Simulation summary

At the HSE06 level, HfZr₇C₄N (space group R3m) shows a volume per atom of 15.6 A^3/atom.

At the MEAM (force field) level, Pt₂Cu₅ (space group C2/c) shows a volume per atom of 12.8 A^3/atom.

According to r²SCAN, V₈W (space group I4/mmm) has a volume per atom of 13.5 A^3/atom.

At the EAM (force field) level, WCoPt2 (space group I4/mmm) shows a volume per atom of 14.6 A^3/atom.

When KBr (Fm-3m) is measured, the volume is 35.94 Å³/atom (diffraction). At the PET-OMAD-S+D3(BJ) (machine-learned potential) level, KBr (space group R3m) shows a volume per atom of 33.0 A^3/atom.

Experimentally, BaZnSn (P63/mmc) has a volume of 31.37 Å³/atom (diffraction). At the PBEsol level, BaZnSn (space group Cmcm) shows a volume per atom of 30.4 A^3/atom.

At the PBEsol level, Y3BiTe2 (space group C2/m) (remark: doubtful: it relaxed to a cell whose proportions differ from the given one's by over 8%) shows a volume per atom of 28.8 A^3/atom.

According to PBEsol, LaScPd₁₀Ge₄ (space group C2/m) has a volume per atom of 16.7 A^3/atom.

According to PBEsol, ScSbO₄ (space group Cmmm) has a volume per atom of 11.9 A^3/atom.

At the MACE-MPA-0 (machine-learned potential) level, Al₂GeO₅ (space group Cmcm) shows a volume per atom of 10.2 A^3/atom.

At the r2SCAN+rVV10 level, HfS2 (space group R-3m) shows a volume per atom of 22.5 A^3/atom.

At the PBEsol level, Rb2NbCl6 (space group Fm-3m) shows a volume per atom of 27.4 A^3/atom.

According to MACE-MPA-0 (machine-learned potential), Rh4Fe (space group I4/mmm) has a volume per atom of 13.9 A^3/atom.

At the LDA level, Zn4Ge4TeSe3 (space group P3m1) shows a volume per atom of 19.4 A^3/atom.

According to PET-MAD-S 1.6 (machine-learned potential), MgPd₆Ag₅ (space group Cmmm) has a volume per atom of 16.0 A^3/atom.

At the r²SCAN level, Ba₃Sc₂Bi₄ (space group C2/m) shows a volume per atom of 39.8 A^3/atom.